{"formula": "Ti₃MoSi₈", "sg": "C222, orthorhombic", "case": "neutral Ti monovacancy (site 2 of 2), supercell size: 36 atoms, reference: pure elements", "xc": "PBEsol", "formation enthalpy [eV]": 3.92}
{"formula": "TaNbC₂", "sg": "P6̄m2, hexagonal", "xc": "LDA", "average DOS within approximately ±0.2 eV of the Fermi level [states/eV per atom]": 0.415, "average band velocity magnitude at E_F [10⁵ m/s]": 6.390}
{"formula": "CoSbO₄", "sg": "I4̄m2, tetragonal", "xc": "PBE", "remark": "doubtful", "largest atomic spin magnetic moment [Bohr magnetons]": 0.941}
{"formula": "1T-SnSe2", "sg": "P-3m1", "experiment": "volume = 25.64 Å³/atom (diffraction)", "xc": "LDA", "mean atomic volume [Å3/atom]": 24.7}
{"formula": "AgTlSe2", "sg": "R3m", "case": "(11-20) surface, 6.5 Å film", "xc": "PBEsol+D3(BJ)", "valence band maximum below the vacuum level [eV]": 5.28}
{"formula": "cubic SrF₂", "case": "neutral F monovacancy, 24 atoms per supercell", "xc": "HSE06@PBE", "theoretical widest band gap in the vicinity of the Fermi level [eV]": 6.862, "theoretical HOMO-LUMO energy gap ΔE_HL [eV]": 1.144, "net μ_spin per cell [Bohr magnetons]": 1, "largest atomic spin magnetic moment [Bohr magnetons]": 0.029}
{"formula": "Ta₇NbC₂N₂", "sg": "Pm, monoclinic", "xc": "PBEsol", "theoretical E_g [eV]": 0.00}
{"formula": "HfZr₃O₈", "sg": "Amm2, orthorhombic", "case": "neutral interstitial Zr, supercell size: 24 atoms, reference: pure elements", "xc": "LDA", "remark": "doubtful: it includes the strain energy of another functional's geometry", "formation enthalpy [eV]": 2.14}